Computed values

GGA-PBEsol gives tetragonal Pb$_{2}$HfTiO$_{6}$ (P4mm, no. 99) (remark: doubtful) an electron band mass of 0.81 m_e.

r2SCAN+rVV10 gives SnSi5 (P21/m) (+2% biaxial strain in the (001) plane, other dimensions held) a harmonic mean of the directional hole effective masses of 0.233 m_e, an E(ε) − E(0) of 11.56 meV atom⁻¹ and a mean biaxial stress (tension positive) of 3.962 GPa.

GGA-PBE gives Ba2ZrTiO6 (Pmm2) (at 6 GPa) a distance from oxygen to the furthest atom in its first coordination sphere of 2.114 Å and a volume change of -4.019 %.

r²SCAN gives tetragonal Fe$_{3}$Co (P4/mmm, no. 123) a total magnetic moment per atom of 2.42 μB per atom. As measured, Fe3Co (phase not stated) has a saturation moment per atom of 2.5 μB (approximate peak value of Fe-Co alloys near this composition).

MACE-MPA-0 (machine-learned potential) predicts that hexagonal CaZrRh$_{6}$Si$_{4}$ (P6/mmm, no. 191) (remark: without LO-TO splitting) has a top zone-centre optical mode of 442 cm^-1.

HSE gives tetragonal BaMn$_{2}$Sb$_{2}$ (I4/mmm, no. 139) (on the lattice of BaMn2As2) a total magnetic moment per atom of 0.00 μB per atom.

Tersoff (force field) gives Ge3Si (P63mc) (remark: without LO-TO splitting) a top zone-centre optical mode of 427 cm^-1.

Tersoff (force field) gives GeSi7 (Amm2) (+0.5% biaxial strain in the (100) plane) a volume per atom of 20.5 Å³/atom.

DFT-LDA gives LiInO2 (P63/mmc) a ΔE$_{f}$ of -1.93 eV/atom.

DFT-LDA predicts that tetragonal MgTiO$_{3}$ (P4mm, no. 99) has a static ε$_{r}$ of 17.1. As measured, MgTiO3 (R-3) has a static permittivity of 17 (ceramic, at 5 GHz).

AM05 gives ZrZn3 (Pm-3m) a compression modulus of 123 GPa.

MACE-MPA-0 (machine-learned potential) gives rhombohedral Ni$_{4}$TiSi$_{3}$ (R3, no. 146) a C11 of 209.5 GPa, a C12 of 141.4 GPa, a C13 of 136.3 GPa, a C33 of 204.8 GPa and a C44 of -2.99 GPa.

PBE+D3(BJ) gives demicheleite-(Br) (BiSBr) (Pnma, no. 62) (-1% biaxial strain in the (010) plane) a distance from bismuth to the furthest atom in its first coordination sphere of 3.048 Å.

EAM (force field) predicts that TiWAl2 (Pmmm) has a volume per atom of 17.4 Å³/atom.

HSE predicts that cristobalite-type GeO$_{2}$ (P4$_{1}$2$_{1}$2, no. 92) (-2.4% biaxial strain in the (001) plane, other dimensions held) has a calculated direct gap E$_{g}$,dir of 4.978 eV. In the lab, unstrained GeO2 (rutile, P42/mnm) shows an optical gap of 5.35 eV (direct-allowed transition).

GGA-PBE predicts that Nb2MnFe (P4/mmm) (remark: without LO-TO splitting) has a top zone-centre optical mode of 268 cm^-1.

GGA-PBE predicts that rhombohedral HgZnTe$_{2}$ (R3m, no. 160) (+3.6% biaxial strain in the (11-20) plane) has a minimum optical phonon frequency ω$_{min}$ at the Γ point (imaginary modes negative) of 32.20 cm^-1.

AM05 predicts that L12 Ni3Fe (Pm-3m) has a total magnetic moment per atom of 1.16 μB per atom. In experiments on it, the saturation moment per atom is 1.183 μB (magnetic induction).

GGA-PBEsol gives HfGeO4 (P2/c) (on the lattice of HfTiO4) an average nearest-neighbor distance of 1.935 Å and an average of the 6 shortest interatomic distances from the Ge site of 1.951 Å.

r²SCAN predicts that YInB2N4 (Cm) (remark: doubtful) has a harmonic mean of the directional hole effective masses of 1.311 m_e.

PBE+D3 gives trigonal Cd$_{5}$PbSe$_{6}$ (P$\bar{3}$m1, no. 164) a volume per atom of 24.0 Å³/atom.

GW (G₀W₀@LDA) predicts that trigonal WMoS$_{3}$Se (P3m1, no. 156) (remark: doubtful) has a calculated direct gap E$_{g}$,dir of 1.831 eV.

GGA-PBE predicts that rhombohedral TaWCSi (R3m, no. 160) (-2% biaxial strain in the (0001) plane) has a lattice strain perpendicular to the (0001) planes of 2.405 %.

GGA-PBEsol gives trigonal TaWMo$_{3}$P$_{5}$ (P3m1, no. 156) (-2.4% biaxial strain in the (10-10) plane) an electronic density of states near the Fermi level (within about 0.2 eV) of 0.400 states/eV per atom, an E(ε) − E(0) of 25.91 meV atom⁻¹ and a mean biaxial stress (tension positive) of -11.91 GPa.

r2SCAN+rVV10 gives trigonal Cd$_{3}$SeTe$_{2}$ (P$\bar{3}$m1, no. 164) (at 4.5 GPa) an electronic density of states near the Fermi level (within about 0.2 eV) of 0.233 states/eV per atom.

GGA-PBEsol predicts that trigonal TiMoN (P3m1, no. 156) has a compression modulus of 246 GPa.

r²SCAN predicts that Hf2V (P-3m1) (at 1 GPa) has a calculated band gap of 0.00 eV.

SevenNet-0 (machine-learned potential) gives tetragonal HfO$_{2}$ (+3% biaxial strain in the (001) plane, other dimensions held) an E(ε) − E(0) of 35.53 meV atom⁻¹ and a mean biaxial stress (tension positive) of 16.13 GPa.

MACE-MPA-0 (machine-learned potential) gives trigonal CuAlO$_{2}$ (P3m1, no. 156) a volume per atom of 11.7 Å³/atom. Experiment gives CuAlO2 (R-3m) a volume of 10.04 Å³/atom (diffraction).

GGA-PBEsol predicts that orthorhombic HfTiGe$_{2}$ (Pmma, no. 51) has an electronic density of states near the Fermi level (within about 0.4 eV) of 0.546 states/eV per atom.

SevenNet-0 (machine-learned potential) gives willemite-II Si3N4 (I-43d) a minimum optical phonon frequency ω$_{min}$ at the Γ point (imaginary modes negative) of 258.3 cm^-1.

GGA-PBEsol gives trigonal BiAuPdSn (P3m1, no. 156) a calculated band gap of 0.00 eV.